Within r²SCAN, Mg2GeSnN4 (Pc, monoclinic) (ε_biax = +2% in the (001) plane, all other strains zero) is found to have a calculated band gap of 1.87 eV.

Within HSE06@PBE, Sn (Fd-3m, cubic) (at 8 GPa) (remark: doubtful: the step to a band edge, which was taken from another method's bands, may not hold here) is found to have a calculated band gap of 0.69 eV. In experiments on Sn (α, Fd-3m) at ambient pressure, the band gap is 0.0 eV (0 K).

Ba2YNbO6 (P4/mmm, tetragonal) was studied in HSEsol, where its calculated band gap equals 3.51 eV. Measurements on Ba2YNbO6 (Fm-3m) find a band gap of 3.8 eV (powder, diffuse reflectance).

Within DFT-LDA, a two-dimensional structure of WMoS4 (uniaxial strain of +1.5% in the sheet plane, transverse to the shortest primitive vector, no Poisson relaxation) is found to have a calculated band gap of 1.46 eV.

Within GW (G0W0 from PBE), β-Zn2V2O7 is found to have a calculated band gap of 3.66 eV.

CuRuRhNiAl4 (Pmm2) (+2.25% shear strain between [100] and [010]) was studied in r²SCAN, where its calculated band gap equals 0.00 eV.

Within r²SCAN, LiSc2Ga2 (P4/mbm) (-2.4% biaxial strain in the (100) plane) is found to have a calculated band gap of 0.00 eV.

In3AsSb2 (Cm, monoclinic) (P1 configuration, 50% heteroatomic pairs) was studied in DFT-LDA, where its calculated band gap equals 0.00 eV.

PbF4 (I4/mmm, tetragonal) (at 8 GPa) was studied in GW (G0W0 from PBE), where its calculated band gap equals 3.77 eV.

Within HSE06@PBE, PbZrO3 (Cmcm, orthorhombic) is found to have a calculated band gap of 3.08 eV.

GaAlPSb (I212121, orthorhombic) (sheared by +3.6% between the [100] and [001] axes) was studied in PBE0@PBE, where its calculated band gap equals 1.58 eV.

Within r²SCAN, Ba2SrHfTi2O9 (Cmmm, orthorhombic) (under biaxial strain of -2% in the (001) plane) is found to have a calculated band gap of 2.57 eV.

Within rev-vdW-DF2, WHfS2Se2 (P3m1, trigonal) is found to have a calculated band gap of 0.00 eV.

BaSc2TiO6 (R32, rhombohedral) (at 2.5 GPa) was studied in PBE+U, where its calculated band gap equals 2.14 eV.

Within GW (G0W0 from PBEsol), Zn2SeTe (P3m1, trigonal) (+3% uniaxial deformation along [0001]) is found to have a calculated band gap of 0.99 eV. Experimentally, unstrained ZnSe0.5Te0.5 (alloy, F-43m) has a band gap of 2.12 eV.

In2Ga3N5 (R3m, rhombohedral) was studied in GGA-PBEsol, where its calculated band gap equals 0.18 eV. As measured, In2Ga3N5 (alloy, P63mc) has a band gap of 2.05 eV (film, optical transmission).

Within GGA-PBEsol, CoTiPSb (P3m1, trigonal) (at 2 GPa) is found to have a calculated band gap of 0.00 eV.

Within GGA-PBEsol, NbMoN2 (P-3m1, trigonal) (under biaxial strain of +1% in the (11-20) plane) is found to have a calculated band gap of 0.00 eV.

Within GGA-PBE, PNbS5 (Pm, monoclinic) (remark: doubtful: the gap is so narrow that the bands may be crossed or inverted) is found to have a calculated band gap of 0.08 eV.

beta-Ge3N4 (P63/m) was studied in PBE0@PBE, where its calculated band gap equals 4.37 eV.

Fe2Pd3Ag3 (P4mm, tetragonal) (keeping the Fe2Co3Ag3 lattice) was studied in GGA-PBEsol, where its calculated band gap equals 0.00 eV.

Within PBE0@PBE, GaAl2P3 (P3m1, trigonal) (keeping the GaAl2As3 lattice) is found to have a calculated band gap of 2.68 eV.

ScTaO4 (P21, monoclinic) was studied in GGA-PBE, where its calculated band gap equals 3.23 eV.

Within HSE, BiP (P-6m2) is found to have a calculated band gap of 0.00 eV.